Computed values

We ran derived from AMSET without the carriers' screening of phonons (r²SCAN's bands fitted to HSE06's, with spin-orbit coupling), and from the phonons' Boltzmann equation (r²SCAN+rVV10) on chalcopyrite BeSnAs₂ (temperature: 300) and found that its maximum n-type thermoelectric figure of merit at 600 K (κ_L scaled from 300 K) is 0.14. When the (001) surface of CH3BO2N2 (space group P21) is calculated with r²SCAN+rVV10, the IP is 6.72 eV. When AgAu3O6 (space group P1) is calculated with r²SCAN, the bulk modulus B_0 is 99 GPa. We ran r²SCAN+rVV10 on CsRb4SnP3 (space group P21/c) and found that its bulk modulus B_0 is 20 GPa. When DyZrNS₂ (space group C2/m) is calculated with r²SCAN, the E_f is -2.15 eV per atom. We ran BEEF-vdW on NdAg₃As (space group Cmme) and found that its V/N is 22.7 Å^3/atom. When MgZn₂Se₃ (space group Cc) is calculated with r²SCAN, the lattice thermal conductivity κ_a at 300 K from r2SCAN BTE calculations is 12.02 W/m·K, the phonon thermal conductivity along b at 300 K from r²SCAN Boltzmann transport calculations is 10.68 W/m·K, the c-axis κ_lat at 300 K from first-principles Boltzmann transport (r²SCAN) is 11.95 W/m·K, the thermal-conductivity-weighted median phonon mean free path at 300 K from r2SCAN BTE calculations is 157.1 nm, the Tr(κ_L)/3 of the isotopically pure material at 300 K (BTE, r2SCAN functional) is 11.89 W/m·K and the relative weight of four-phonon processes in the scattering of heat-conducting phonons at 300 K (r2SCAN Boltzmann transport) is 13.8 %. Experiment gives MgZn2Se3 (alloy, P63mc) a thermal conductivity of 2.287 W/(m K) (295 K, photopyroelectric calorimetry). When dicalcium nitride (space group R3̄m) is calculated with r²SCAN, the V/N is 23.9 Å^3/atom. As measured, it has a volume of 24.02 Å³/atom (298 K, diffraction). When Ca₂CrRe₂O₁₂ (space group Pbcn) is calculated with r²SCAN, the mass density is 3.34 g/cm³, the formation energy ΔE_cp relative to the most competing phases is 35 meV per atom and the atomisation energy per atom is 5.60 eV per atom. When Sc4GaO (space group Cmcm) is calculated with r²SCAN, the E_f is -1.27 eV per atom. When Zr₃CuO (space group Cmcm) is calculated with linear response in r²SCAN, the r2SCAN electron-phonon coupling constant λ including any spin-orbit correction is 0.73. When Ti₈C₄N₃ (space group C2/m) is calculated with phonons alone in r²SCAN, at 300 K, the electron mean free path λ (300 K) is 8.0 nm. When La₂NiOs₃ (space group R3̄m) is calculated with r²SCAN, the net spin moment is 0.00 μB/atom. When ZnBeS₂ (space group I4̄2d) is calculated with r²SCAN, the mass density is 3.42 g/cm³, the formation energy ΔE_cp relative to the most competing phases is 13 meV per atom and the atomisation energy per atom is 3.88 eV per atom. We ran r²SCAN on CdZn₂TeBr₄ (space group I4̄m2) and found that its formation energy ΔE_cp relative to the most competing phases is 51 meV per atom. When Li₄Bi₃ (space group Pmmm) is calculated with vdW-DF3-opt2, the mass density is 6.91 g/cm³, the formation energy ΔE_cp relative to the most competing phases is 28 meV per atom and the DOS at the Fermi level is 0.30 per eV per atom. When a (100)-oriented surface of Li₂TaNbO₄ (space group Pmma) is calculated with r²SCAN, the γ_surf is 1.13 J/m2. We ran PBEsol, with HSE06's band energies on Ga4TeSe3 (space group P3m1) (carriers: holes) and found that its μ_p along the axis of maximum hole mobility, from full matrix elements is 210 cm²/(V s), its μ_h (basal plane) is 210 cm²/(V s), its hole mobility μ_h along the tetragonal, trigonal or hexagonal c axis is 1 cm²/(V s), its product of the hole mobility and the 3/2 power of the relative DOS effective mass is 68 cm²/(V s), its momentum relaxation time τ_m for holes is 24 fs and its abs(S) at n_h = 10¹⁸ cm⁻³ (same model) is 370 μV K⁻¹. When ScPt2Zn (space group Fm-3m) is calculated with r²SCAN, the mass density is 13.11 g/cm³, the formation energy ΔE_cp relative to the most competing phases is 61 meV per atom, the atomisation energy per atom is 5.19 eV per atom and the DOS at the Fermi level is 0.45 per eV per atom. We ran r²SCAN on Li₂Ca₃Mg₄C₆P₅ (space group R3m) and found that its V/N is 17.2 Å^3/atom. We ran r²SCAN on a (101)-oriented surface of BaPd₂Sb₂ (space group P4/nmm) and found that its work function φ is 2.93 eV. When La₃AgIn₂Se₈ (space group I4̄2d) is calculated with HSE06, the calculated direct band gap is 2.76 eV. We ran r²SCAN on TlIn2Bi (space group P4/mmm) and found that its mass density is 9.11 g/cm³, its atomisation energy per atom is 2.26 eV per atom and its DOS at the Fermi level is 0.456 per eV per atom. We ran r²SCAN+U on Mg₂FeGaAl₂O₈ (space group P222₁) and found that its modulus of elasticity in shear is 93 GPa and its E is 239 GPa. We ran GGA-PBEsol on tricopper silicide (space group Pm3̄m) and found that its E_f is -0.10 eV per atom. In experiments on Cu3Si (phase not stated), the formation enthalpy is -13.6 kJ/mol. When MgCuGe (space group P4/nmm) is calculated with GGA-PBEsol, the E_f is -0.21 eV per atom. We ran r²SCAN, harmonic on BaMgPt₂O₆ (space group P3̄1m) and found that its min ω_opt(Γ) (r2SCAN, < 0 if imaginary) is 45 cm⁻¹, its max. phonon frequency at q = 0 (r2SCAN, without NAC) is 613 cm⁻¹, its ω_min at cell-doubling q-points (r2SCAN, negative if imaginary) is 27 cm⁻¹, its r2SCAN most negative phonon frequency (0 if no imaginary modes) is 0 cm⁻¹, its maximum phonon energy ħω_max (r²SCAN) is 639 cm⁻¹ and its mode-averaged phonon frequency ω_avg from the r2SCAN meta-GGA is 370 cm⁻¹. We ran r²SCAN on ThSiO4 (space group P21/c) and found that its net spin moment is 0.00 μB/atom. When Be₂GeO₄ (space group Pnma) is calculated with r²SCAN, the mass density is 4.05 g/cm³, the formation energy ΔE_cp relative to the most competing phases is 98 meV per atom and the atomisation energy per atom is 5.66 eV per atom. In the lab, Be2GeO4 (R-3) shows a density of 3.868 g/cm³. When titanium borate (space group C2/c) is calculated with r²SCAN+U (remark: the magnetic order is undecided), the highest magnetic moment on any atom is 0.75 Bohr magnetons, the saturation magnetisation μ_0M_s is 0.25 T and the energy of the lowest non-ferromagnetic order relative to the ferromagnetic state is 0.0 meV per magnetic atom. We ran r²SCAN on RbBiSb (space group C2/m) and found that its mass density is 5.31 g/cm³ and its atomisation energy per atom is 2.23 eV per atom. When Cu₂HgSiTe₄ (space group Pmn2₁) is calculated with r²SCAN, the net spin moment is 0.00 μB/atom.